Computed values

With PBEsol, we obtain for CaAlAg4 in F-43m an average volume per atom of 19.2 Å³/atom.

Calculations on the Hf-Zr-Cu-Zn compound HfZrCuZn in P4mm with PBEsol yield a softest optical mode frequency at q = 0 (negative if unstable) of 106.9 cm⁻¹.

Calculations on Mg2TiPb in C2/m with HISS yield a computed energy gap of 0.00 eV.

With PBEsol, we obtain for Cd3Zn2S4Se in R3m (-1% uniaxial strain along [11-20]) (remark: without LO-TO splitting) a top zone-centre optical mode of 331 cm⁻¹.

Calculations on As1 B2 Sb1 in P-4m2 ([100]–[001] shear strain: +1.5%) with GLLB-SC yield a computed minimum vertical band gap of 1.236 eV.

With PET-MAD-S 1.6 (machine-learned potential), we obtain for AgCuIn2Bi2 in F222 a softest optical mode frequency at q = 0 (negative if unstable) of 29.77 cm⁻¹.

With PBEsol, we obtain for Ir in R-3m a density of states N(E) averaged over approximately E_F ± 0.2 eV of 1.048 states/eV per atom and an average Fermi velocity of 5.449 10⁵ m/s.

Calculations on LaMg2Zn2 in I4/mmm with PBEsol yield a density of states N(E) averaged over approximately E_F ± 0.2 eV of 0.869 states/eV per atom, a free-carrier plasma energy averaged over all directions of 4.583 eV, a free-carrier plasma energy in the ab plane of 4.900 eV, a Drude plasma frequency for light polarized along c of 3.872 eV, a ρ_0λ averaged over transport directions of 11.47 10⁻¹⁶ Ω m² and a ρλ figure of merit for basal-plane transport of 10.14 10⁻¹⁶ Ω m².

With PET-MAD-S 1.6+D3(BJ) (machine-learned potential), we obtain for the hafnium zirconium sulfide HfZrS₄ in C2/m an average volume per atom of 23.0 Å³/atom.

Calculations on TiV2C2 in Immm with r2SCAN yield a density of states N(E) averaged over approximately E_F ± 0.2 eV of 0.379 states/eV per atom, a free-carrier plasma energy averaged over all directions of 3.678 eV and a ρ_0λ averaged over transport directions of 15.38 10⁻¹⁶ Ω m².

Calculations on the potassium scandium manganese chloride KScMnCl₆ in P312 with r2SCAN yield a maximum atom-resolved spin moment of 4.569 Bohr magnetons.

With SOGGA11, we obtain for Hg3ZnTe4 in Amm2 (at 2 GPa) (remark: without LO-TO splitting) a top zone-centre optical mode of 181 cm⁻¹.

With HSE06, we obtain for Sc3 Se1 Te2 in P-3m1 (-1.5% uniaxial strain parallel to [0001]) (remark: without LO-TO splitting) a top zone-centre optical mode of 248 cm⁻¹.

With HISS, we obtain for Hg3ZnS4 in R3m a computed energy gap of 1.25 eV.

With MACE-MPA-0 (machine-learned potential), we obtain for MgP2 in Pna21 an average volume per atom of 22.9 Å³/atom.

Calculations on the Mg-Ti-Ir-In compound MgTiIrIn in F-43m with r2SCAN yield a bulk modulus B_0 of 148 GPa.

Calculations on Ba2MgSeO6 in Fm-3m with HSE06 yield a computed energy gap of 2.89 eV.

With HSE06, we obtain for the strontium rhodium silicide SrRhSi in P4/nmm a computed energy gap of 0.00 eV.

With r2SCAN, we obtain for Al3 As2 N1 in I-4m2 (external pressure of 4 GPa) an average volume per atom of 17.1 Å³/atom.

Calculations on Cs2KLa3Te6 in C2/m with r2SCAN yield a ρ_calc of 4.822 g/cm^3, an avg. NN distance r_NN of 3.379 Å, a cell parameter a of 8.242 Å, a b of 14.27 Å, a c-axis length of 9.131 Å and a conventional unit cell angle β of 107.5 °.

With PBEsol, we obtain for the barium tin nitride BaSnN in P4₂/mmc an elastic stiffness constant C33 of 57.90 GPa, an elastic stiffness constant C44 of 37.25 GPa, a Poisson's ratio (Voigt–Reuss–Hill average) of 0.240, a longitudinal sound velocity v_l (polycrystalline) of 4.043 km/s, a v_t (polycrystal) of 2.364 km/s and a Debye temperature from elastic constants of 271.2 K.

With SevenNet-0 (machine-learned potential), we obtain for the Sr-Rh-Zn compound SrRh₃Zn₂ in P6/mmm a bulk modulus B_0 of 115 GPa.

Calculations on the Zr-Cu-Zn compound ZrCuZn₂ in F-43m with vdW-DF3-opt1 yield an average volume per atom of 14.9 Å³/atom.

Calculations on the thallium magnesium gallium chloride TlMgGaCl₆ in P312 with PET-OMat-S (machine-learned potential) yield an average volume per atom of 28.8 Å³/atom.

Calculations on AuBr3 in P-1 (at 3 GPa) with r2SCAN+D3(BJ) (remark: without LO-TO splitting) yield a top zone-centre optical mode of 255 cm⁻¹.

Calculations on RbCaH3 in Pm-3m with MS-PBEl yield an average volume per atom of 19.6 Å³/atom. When it is measured, the volume is 18.80 Å³/atom (diffraction).

With r2SCAN, we obtain for Ru in Cmcm a cell parameter a of 2.704 Å, a b of 4.681 Å, a c-axis length of 4.263 Å, a ρ_calc of 12.44 g/cm^3, an avg. NN distance r_NN of 2.640 Å and an average distance between Ru and its 12 nearest neighbours of 2.673 Å. In the lab, Ru (P63/mmc) shows a density of 12.2 g/cm³ (at STP).

With PBEsol, we obtain for BaAg2SnS4 in I222 (-3.6% uniaxial strain along [010]) a softest optical mode frequency at q = 0 (negative if unstable) of 44.36 cm⁻¹.

With rSCAN, we obtain for Ag1 C1 N1 O1 in Cmcm a computed minimum vertical band gap of 2.516 eV.

Calculations on As4 Ga6 P1 Sb1 in P3m1 with GFN1-xTB (tight binding) yield an average volume per atom of 24.5 Å³/atom.

With HSE06, we obtain for NaSnAlF6 in P1 (remark: doubtful) an average electron effective mass of 1.08 m0.

With EAM (force field), we obtain for TaW7 in P4/mmm a Voigt–Reuss–Hill shear modulus of 144.9 GPa, a Young's modulus (Voigt–Reuss–Hill average) of 373.5 GPa, an elastic stiffness constant C11 of 491.6 GPa, an elastic stiffness constant C12 of 190.4 GPa, an elastic stiffness constant C13 of 202.9 GPa and an elastic stiffness constant C33 of 473.4 GPa.